DFT results

crystal	space group	system	theory	remark	result	experimental value
FePt2SbO8	Immm	temperature: 300	DFT-HSE06	without scattering by spins	κ<sub>ph</sub> at 300 K along the most thermally conductive direction, from the BTE at the HSE06 level 64.36 W/m-K; directionally averaged lattice thermal conductivity κ<sub>L</sub> of the isotopically pure crystal at 300 K from the HSE06 phonon BTE 45.60 W/m-K; lattice thermal conductivity along the a axis at 300 K from the Boltzmann transport equation with HSE06 31.41 W/m-K; lattice thermal conductivity κ<sub>b</sub> at 300 K from HSE06 BTE calculations 39.79 W/m-K; BTE-predicted c-direction phonon thermal conductivity κ<sub>ph</sub> at 300 K in HSE06 64.36 W/m-K	-
NaLuF<sub>4</sub>	P3	temperature: 300	DFT-HSE06	-	κ<sub>ph</sub> at 300 K along the most thermally conductive direction, from the BTE at the HSE06 level 2.15 W/m-K; directionally averaged lattice thermal conductivity κ<sub>L</sub> of the isotopically pure crystal at 300 K from the HSE06 phonon BTE 1.98 W/m-K; HSE06-BTE ratio of four-phonon to total scattering for heat-conducting modes at T = 300 K 6.0 %; phonon MFP at 50% of cumulative κ<sub>L</sub> at 300 K from the HSE06 Boltzmann transport equation 13.5 nm; lattice thermal conductivity along the a axis at 300 K from the Boltzmann transport equation with HSE06 1.90 W/m-K; lattice thermal conductivity κ<sub>b</sub> at 300 K from HSE06 BTE calculations 1.90 W/m-K	-
Ba<sub>2</sub>SrAg<sub>3</sub>Cu<sub>3</sub>Si<sub>3</sub>Te<sub>12</sub>	P1	temperature: 300	DFT-HSE06	-	κ<sub>ph</sub> at 300 K along the most thermally conductive direction, from the BTE at the HSE06 level 0.43 W/m-K; directionally averaged lattice thermal conductivity κ<sub>L</sub> of the isotopically pure crystal at 300 K from the HSE06 phonon BTE 0.41 W/m-K; HSE06-BTE ratio of four-phonon to total scattering for heat-conducting modes at T = 300 K 15.2 %; phonon MFP at 50% of cumulative κ<sub>L</sub> at 300 K from the HSE06 Boltzmann transport equation 24.8 nm; lattice thermal conductivity along the a axis at 300 K from the Boltzmann transport equation with HSE06 0.43 W/m-K; lattice thermal conductivity κ<sub>b</sub> at 300 K from HSE06 BTE calculations 0.40 W/m-K	-
CsRb<sub>5</sub>BaSi<sub>8</sub>O<sub>20</sub>	Pm	temperature: 300	DFT-HSE06	-	κ<sub>ph</sub> at 300 K along the most thermally conductive direction, from the BTE at the HSE06 level 0.53 W/m-K; directionally averaged lattice thermal conductivity κ<sub>L</sub> of the isotopically pure crystal at 300 K from the HSE06 phonon BTE 0.47 W/m-K; HSE06-BTE ratio of four-phonon to total scattering for heat-conducting modes at T = 300 K 22.0 %; phonon MFP at 50% of cumulative κ<sub>L</sub> at 300 K from the HSE06 Boltzmann transport equation 0.9 nm; lattice thermal conductivity along the a axis at 300 K from the Boltzmann transport equation with HSE06 0.44 W/m-K; lattice thermal conductivity κ<sub>b</sub> at 300 K from HSE06 BTE calculations 0.53 W/m-K	-
CuBe<sub>2</sub>BS<sub>4</sub>	P-42m	temperature: 300	DFT-HSE06	-	κ<sub>ph</sub> at 300 K along the most thermally conductive direction, from the BTE at the HSE06 level 21.20 W/m-K; directionally averaged lattice thermal conductivity κ<sub>L</sub> of the isotopically pure crystal at 300 K from the HSE06 phonon BTE 21.59 W/m-K; HSE06-BTE ratio of four-phonon to total scattering for heat-conducting modes at T = 300 K 6.0 %; phonon MFP at 50% of cumulative κ<sub>L</sub> at 300 K from the HSE06 Boltzmann transport equation 148.2 nm; lattice thermal conductivity along the a axis at 300 K from the Boltzmann transport equation with HSE06 20.73 W/m-K; lattice thermal conductivity κ<sub>b</sub> at 300 K from HSE06 BTE calculations 20.73 W/m-K	-
CuZnO<sub>2</sub>	P4<sub>2</sub>/mmc	temperature: 300	DFT-HSE06	without scattering by spins	κ<sub>ph</sub> at 300 K along the most thermally conductive direction, from the BTE at the HSE06 level 41.77 W/m-K; directionally averaged lattice thermal conductivity κ<sub>L</sub> of the isotopically pure crystal at 300 K from the HSE06 phonon BTE 35.35 W/m-K; lattice thermal conductivity along the a axis at 300 K from the Boltzmann transport equation with HSE06 41.77 W/m-K; lattice thermal conductivity κ<sub>b</sub> at 300 K from HSE06 BTE calculations 41.77 W/m-K; BTE-predicted c-direction phonon thermal conductivity κ<sub>ph</sub> at 300 K in HSE06 16.73 W/m-K	-
NiCo<sub>2</sub>(AsO<sub>4</sub>)<sub>2</sub>	C2/m	temperature: 300	DFT-HSE06	without scattering by spins	κ<sub>ph</sub> at 300 K along the most thermally conductive direction, from the BTE at the HSE06 level 10.09 W/m-K; directionally averaged lattice thermal conductivity κ<sub>L</sub> of the isotopically pure crystal at 300 K from the HSE06 phonon BTE 9.09 W/m-K; lattice thermal conductivity along the a axis at 300 K from the Boltzmann transport equation with HSE06 8.91 W/m-K; lattice thermal conductivity κ<sub>b</sub> at 300 K from HSE06 BTE calculations 8.23 W/m-K; BTE-predicted c-direction phonon thermal conductivity κ<sub>ph</sub> at 300 K in HSE06 9.83 W/m-K	-
CuIrO<sub>2</sub>	R-3m	temperature: 300	DFT-HSE06	-	κ<sub>ph</sub> at 300 K along the most thermally conductive direction, from the BTE at the HSE06 level 118.48 W/m-K; directionally averaged lattice thermal conductivity κ<sub>L</sub> of the isotopically pure crystal at 300 K from the HSE06 phonon BTE 109.70 W/m-K; HSE06-BTE ratio of four-phonon to total scattering for heat-conducting modes at T = 300 K 12.0 %; phonon MFP at 50% of cumulative κ<sub>L</sub> at 300 K from the HSE06 Boltzmann transport equation 199.2 nm; lattice thermal conductivity along the a axis at 300 K from the Boltzmann transport equation with HSE06 118.48 W/m-K; lattice thermal conductivity κ<sub>b</sub> at 300 K from HSE06 BTE calculations 118.48 W/m-K	-
Sc<sub>6</sub>SeO<sub>12</sub>	R-3	-	DFT-HSE06	-	κ<sub>ph</sub> at 300 K along the most thermally conductive direction, from the BTE at the HSE06 level 6.85 W/m-K	-
Y3CuO6	P-1	-	DFT-HSE06	-	κ<sub>ph</sub> at 300 K along the most thermally conductive direction, from the BTE at the HSE06 level 7.24 W/m-K	-
Ni(NO3)2	P21/c	temperature: 300	DFT-HSE06	without scattering by spins	κ<sub>ph</sub> at 300 K along the most thermally conductive direction, from the BTE at the HSE06 level 2.87 W/m-K; directionally averaged lattice thermal conductivity κ<sub>L</sub> of the isotopically pure crystal at 300 K from the HSE06 phonon BTE 2.18 W/m-K; lattice thermal conductivity along the a axis at 300 K from the Boltzmann transport equation with HSE06 2.62 W/m-K; lattice thermal conductivity κ<sub>b</sub> at 300 K from HSE06 BTE calculations 1.33 W/m-K; BTE-predicted c-direction phonon thermal conductivity κ<sub>ph</sub> at 300 K in HSE06 2.60 W/m-K	-
Bi2MnO4	P21/c	temperature: 300	DFT-HSE06	without scattering by spins	κ<sub>ph</sub> at 300 K along the most thermally conductive direction, from the BTE at the HSE06 level 1.90 W/m-K; directionally averaged lattice thermal conductivity κ<sub>L</sub> of the isotopically pure crystal at 300 K from the HSE06 phonon BTE 1.38 W/m-K; lattice thermal conductivity along the a axis at 300 K from the Boltzmann transport equation with HSE06 1.65 W/m-K; lattice thermal conductivity κ<sub>b</sub> at 300 K from HSE06 BTE calculations 1.13 W/m-K; BTE-predicted c-direction phonon thermal conductivity κ<sub>ph</sub> at 300 K in HSE06 1.41 W/m-K	-
h-MgO	P6<sub>3</sub>/mmc	temperature: 300, grain: 1	DFT-HSE06	-	κ<sub>ph</sub> at 300 K along the most thermally conductive direction, from the BTE at the HSE06 level 121.82 W/m-K; directionally averaged lattice thermal conductivity κ<sub>L</sub> of the isotopically pure crystal at 300 K from the HSE06 phonon BTE 83.98 W/m-K; HSE06-BTE ratio of four-phonon to total scattering for heat-conducting modes at T = 300 K 5.0 %; phonon MFP at 50% of cumulative κ<sub>L</sub> at 300 K from the HSE06 Boltzmann transport equation 85.8 nm; lattice thermal conductivity along the a axis at 300 K from the Boltzmann transport equation with HSE06 56.09 W/m-K; lattice thermal conductivity κ<sub>b</sub> at 300 K from HSE06 BTE calculations 56.09 W/m-K	MgO (cubic, Fm-3m): thermal conductivity = 37.7 W/(m K) (311 K)
MgGeN<sub>2</sub>	Pca2<sub>1</sub>	-	DFT-HSE06	-	κ<sub>ph</sub> at 300 K along the most thermally conductive direction, from the BTE at the HSE06 level 50.44 W/m-K	-
NbBO<sub>4</sub>	I4<sub>1</sub>/amd	temperature: 300	DFT-HSE06	-	κ<sub>ph</sub> at 300 K along the most thermally conductive direction, from the BTE at the HSE06 level 49.45 W/m-K; directionally averaged lattice thermal conductivity κ<sub>L</sub> of the isotopically pure crystal at 300 K from the HSE06 phonon BTE 40.69 W/m-K; HSE06-BTE ratio of four-phonon to total scattering for heat-conducting modes at T = 300 K 2.5 %; phonon MFP at 50% of cumulative κ<sub>L</sub> at 300 K from the HSE06 Boltzmann transport equation 109.5 nm; lattice thermal conductivity along the a axis at 300 K from the Boltzmann transport equation with HSE06 36.02 W/m-K; lattice thermal conductivity κ<sub>b</sub> at 300 K from HSE06 BTE calculations 36.02 W/m-K	-
Zn<sub>2</sub>PtO<sub>4</sub>	Imma	temperature: 300	DFT-HSE06	-	κ<sub>ph</sub> at 300 K along the most thermally conductive direction, from the BTE at the HSE06 level 27.93 W/m-K; directionally averaged lattice thermal conductivity κ<sub>L</sub> of the isotopically pure crystal at 300 K from the HSE06 phonon BTE 20.04 W/m-K; HSE06-BTE ratio of four-phonon to total scattering for heat-conducting modes at T = 300 K 6.5 %; phonon MFP at 50% of cumulative κ<sub>L</sub> at 300 K from the HSE06 Boltzmann transport equation 150.7 nm; lattice thermal conductivity along the a axis at 300 K from the Boltzmann transport equation with HSE06 14.18 W/m-K; lattice thermal conductivity κ<sub>b</sub> at 300 K from HSE06 BTE calculations 27.93 W/m-K	-
CuAlF<sub>5</sub>	C2/c	temperature: 300	DFT-HSE06	without scattering by spins	κ<sub>ph</sub> at 300 K along the most thermally conductive direction, from the BTE at the HSE06 level 5.51 W/m-K; directionally averaged lattice thermal conductivity κ<sub>L</sub> of the isotopically pure crystal at 300 K from the HSE06 phonon BTE 3.82 W/m-K; lattice thermal conductivity along the a axis at 300 K from the Boltzmann transport equation with HSE06 2.35 W/m-K; lattice thermal conductivity κ<sub>b</sub> at 300 K from HSE06 BTE calculations 3.60 W/m-K; BTE-predicted c-direction phonon thermal conductivity κ<sub>ph</sub> at 300 K in HSE06 4.30 W/m-K	-
ScAlTeO<sub>6</sub>	P321	-	DFT-HSE06	-	κ<sub>ph</sub> at 300 K along the most thermally conductive direction, from the BTE at the HSE06 level 10.79 W/m-K	-
ordered Mg<sub>0.5</sub>Cd<sub>0.5</sub>S	P3m1	temperature: 300	DFT-HSE06	-	κ<sub>ph</sub> at 300 K along the most thermally conductive direction, from the BTE at the HSE06 level 13.19 W/m-K; directionally averaged lattice thermal conductivity κ<sub>L</sub> of the isotopically pure crystal at 300 K from the HSE06 phonon BTE 10.75 W/m-K; HSE06-BTE ratio of four-phonon to total scattering for heat-conducting modes at T = 300 K 17.3 %; phonon MFP at 50% of cumulative κ<sub>L</sub> at 300 K from the HSE06 Boltzmann transport equation 52.8 nm; lattice thermal conductivity along the a axis at 300 K from the Boltzmann transport equation with HSE06 13.19 W/m-K; lattice thermal conductivity κ<sub>b</sub> at 300 K from HSE06 BTE calculations 13.19 W/m-K	-
BeCr<sub>2</sub>S<sub>4</sub>	Fd-3m	temperature: 300	DFT-HSE06	without scattering by spins	κ<sub>ph</sub> at 300 K along the most thermally conductive direction, from the BTE at the HSE06 level 38.18 W/m-K; directionally averaged lattice thermal conductivity κ<sub>L</sub> of the isotopically pure crystal at 300 K from the HSE06 phonon BTE 39.60 W/m-K; lattice thermal conductivity along the a axis at 300 K from the Boltzmann transport equation with HSE06 38.18 W/m-K; lattice thermal conductivity κ<sub>b</sub> at 300 K from HSE06 BTE calculations 38.18 W/m-K; BTE-predicted c-direction phonon thermal conductivity κ<sub>ph</sub> at 300 K in HSE06 38.18 W/m-K	-
3R-CuFeO<sub>2</sub>	-	temperature: 300	DFT-HSE06	without scattering by spins	κ<sub>ph</sub> at 300 K along the most thermally conductive direction, from the BTE at the HSE06 level 36.00 W/m-K; directionally averaged lattice thermal conductivity κ<sub>L</sub> of the isotopically pure crystal at 300 K from the HSE06 phonon BTE 24.26 W/m-K; lattice thermal conductivity along the a axis at 300 K from the Boltzmann transport equation with HSE06 17.89 W/m-K; lattice thermal conductivity κ<sub>b</sub> at 300 K from HSE06 BTE calculations 17.89 W/m-K; BTE-predicted c-direction phonon thermal conductivity κ<sub>ph</sub> at 300 K in HSE06 36.00 W/m-K	thermal conductivity = 6 W/(m K) (304 K)
ilmenite-type KSbO<sub>3</sub>	-	temperature: 300	DFT-HSE06	-	κ<sub>ph</sub> at 300 K along the most thermally conductive direction, from the BTE at the HSE06 level 8.47 W/m-K; directionally averaged lattice thermal conductivity κ<sub>L</sub> of the isotopically pure crystal at 300 K from the HSE06 phonon BTE 6.47 W/m-K; HSE06-BTE ratio of four-phonon to total scattering for heat-conducting modes at T = 300 K 6.4 %; phonon MFP at 50% of cumulative κ<sub>L</sub> at 300 K from the HSE06 Boltzmann transport equation 36.1 nm; lattice thermal conductivity along the a axis at 300 K from the Boltzmann transport equation with HSE06 8.47 W/m-K; lattice thermal conductivity κ<sub>b</sub> at 300 K from HSE06 BTE calculations 8.47 W/m-K	-
WO<sub>3</sub>	P6	temperature: 300	DFT-HSE06	-	κ<sub>ph</sub> at 300 K along the most thermally conductive direction, from the BTE at the HSE06 level 10.27 W/m-K; directionally averaged lattice thermal conductivity κ<sub>L</sub> of the isotopically pure crystal at 300 K from the HSE06 phonon BTE 5.95 W/m-K; HSE06-BTE ratio of four-phonon to total scattering for heat-conducting modes at T = 300 K 5.4 %; phonon MFP at 50% of cumulative κ<sub>L</sub> at 300 K from the HSE06 Boltzmann transport equation 18.9 nm; lattice thermal conductivity along the a axis at 300 K from the Boltzmann transport equation with HSE06 3.75 W/m-K; lattice thermal conductivity κ<sub>b</sub> at 300 K from HSE06 BTE calculations 3.75 W/m-K	-
Co<sub>4</sub>Al<sub>2</sub>O<sub>9</sub>	P-3c1	temperature: 300	DFT-HSE06	-	κ<sub>ph</sub> at 300 K along the most thermally conductive direction, from the BTE at the HSE06 level 57.85 W/m-K; directionally averaged lattice thermal conductivity κ<sub>L</sub> of the isotopically pure crystal at 300 K from the HSE06 phonon BTE 56.59 W/m-K; HSE06-BTE ratio of four-phonon to total scattering for heat-conducting modes at T = 300 K 1.3 %; phonon MFP at 50% of cumulative κ<sub>L</sub> at 300 K from the HSE06 Boltzmann transport equation 157.1 nm; lattice thermal conductivity along the a axis at 300 K from the Boltzmann transport equation with HSE06 54.84 W/m-K; lattice thermal conductivity κ<sub>b</sub> at 300 K from HSE06 BTE calculations 54.84 W/m-K	-
Mg<sub>3</sub>VO<sub>4</sub>	P2/c	temperature: 300, grain: 20	DFT-HSE06	without scattering by spins	κ<sub>ph</sub> at 300 K along the most thermally conductive direction, from the BTE at the HSE06 level 25.57 W/m-K; directionally averaged lattice thermal conductivity κ<sub>L</sub> of the isotopically pure crystal at 300 K from the HSE06 phonon BTE 23.75 W/m-K; lattice thermal conductivity along the a axis at 300 K from the Boltzmann transport equation with HSE06 24.65 W/m-K; lattice thermal conductivity κ<sub>b</sub> at 300 K from HSE06 BTE calculations 19.69 W/m-K; BTE-predicted c-direction phonon thermal conductivity κ<sub>ph</sub> at 300 K in HSE06 25.00 W/m-K	-
Ta<sub>2</sub>O<sub>5</sub>	Pmmn	temperature: 300	DFT-HSE06	-	κ<sub>ph</sub> at 300 K along the most thermally conductive direction, from the BTE at the HSE06 level 18.73 W/m-K; directionally averaged lattice thermal conductivity κ<sub>L</sub> of the isotopically pure crystal at 300 K from the HSE06 phonon BTE 11.74 W/m-K; HSE06-BTE ratio of four-phonon to total scattering for heat-conducting modes at T = 300 K 9.1 %; phonon MFP at 50% of cumulative κ<sub>L</sub> at 300 K from the HSE06 Boltzmann transport equation 16.7 nm; lattice thermal conductivity along the a axis at 300 K from the Boltzmann transport equation with HSE06 5.66 W/m-K; lattice thermal conductivity κ<sub>b</sub> at 300 K from HSE06 BTE calculations 10.79 W/m-K	Ta2O5 (phase not stated): thermal conductivity = 0.2 W/(m K) (thin film coating, photothermal displacement)
Al<sub>3</sub>Ge<sub>2</sub>Sb<sub>3</sub>	R3m	temperature: 300	DFT-HSE06	-	κ<sub>ph</sub> at 300 K along the most thermally conductive direction, from the BTE at the HSE06 level 32.26 W/m-K; directionally averaged lattice thermal conductivity κ<sub>L</sub> of the isotopically pure crystal at 300 K from the HSE06 phonon BTE 31.39 W/m-K; four-phonon contribution to the total scattering rate of heat-carrying phonons at 300 K (HSE06) 13 %; phonon MFP at 50% of cumulative κ<sub>L</sub> at 300 K from the HSE06 Boltzmann transport equation 239.9 nm; lattice thermal conductivity along the a axis at 300 K from the Boltzmann transport equation with HSE06 32.26 W/m-K; lattice thermal conductivity κ<sub>b</sub> at 300 K from HSE06 BTE calculations 32.26 W/m-K	-
spinel ZnGa<sub>2</sub>O<sub>4</sub>	Fd-3m	temperature: 300	DFT-HSE06	-	κ<sub>ph</sub> at 300 K along the most thermally conductive direction, from the BTE at the HSE06 level 23.33 W/m-K; directionally averaged lattice thermal conductivity κ<sub>L</sub> of the isotopically pure crystal at 300 K from the HSE06 phonon BTE 23.70 W/m-K; HSE06-BTE ratio of four-phonon to total scattering for heat-conducting modes at T = 300 K 4.2 %; phonon MFP at 50% of cumulative κ<sub>L</sub> at 300 K from the HSE06 Boltzmann transport equation 182.2 nm; lattice thermal conductivity along the a axis at 300 K from the Boltzmann transport equation with HSE06 23.33 W/m-K; lattice thermal conductivity κ<sub>b</sub> at 300 K from HSE06 BTE calculations 23.33 W/m-K	thermal conductivity = 22.13 W/(m K) (spinel, single crystal, 298 K)
Cu<sub>3</sub>GeTa<sub>2</sub>NbO<sub>11</sub>	C2/c	-	DFT-HSE06	-	κ<sub>ph</sub> at 300 K along the most thermally conductive direction, from the BTE at the HSE06 level 2.92 W/m-K	-
BeCo2O4	P63mc	-	DFT-HSE06	-	κ<sub>ph</sub> at 300 K along the most thermally conductive direction, from the BTE at the HSE06 level 58.27 W/m-K	-
KAl2GeAs	P3m1	temperature: 300	DFT-HSE06	-	κ<sub>ph</sub> at 300 K along the most thermally conductive direction, from the BTE at the HSE06 level 7.37 W/m-K; directionally averaged lattice thermal conductivity κ<sub>L</sub> of the isotopically pure crystal at 300 K from the HSE06 phonon BTE 5.63 W/m-K; HSE06-BTE ratio of four-phonon to total scattering for heat-conducting modes at T = 300 K 13.6 %; phonon MFP at 50% of cumulative κ<sub>L</sub> at 300 K from the HSE06 Boltzmann transport equation 25.5 nm; lattice thermal conductivity along the a axis at 300 K from the Boltzmann transport equation with HSE06 7.37 W/m-K; lattice thermal conductivity κ<sub>b</sub> at 300 K from HSE06 BTE calculations 7.37 W/m-K	-
SnONH	P2<sub>1</sub>/m	temperature: 300	HSE06+D3	-	κ<sub>ph</sub> at 300 K along the most thermally conductive direction, from the BTE at the HSE06 level 52.73 W/m-K; directionally averaged lattice thermal conductivity κ<sub>L</sub> of the isotopically pure crystal at 300 K from the HSE06 phonon BTE 39.86 W/m-K; HSE06-BTE ratio of four-phonon to total scattering for heat-conducting modes at T = 300 K 3.3 %; phonon MFP at 50% of cumulative κ<sub>L</sub> at 300 K from the HSE06 Boltzmann transport equation 147.7 nm; lattice thermal conductivity along the a axis at 300 K from the Boltzmann transport equation with HSE06 48.19 W/m-K; lattice thermal conductivity κ<sub>b</sub> at 300 K from HSE06 BTE calculations 52.73 W/m-K	-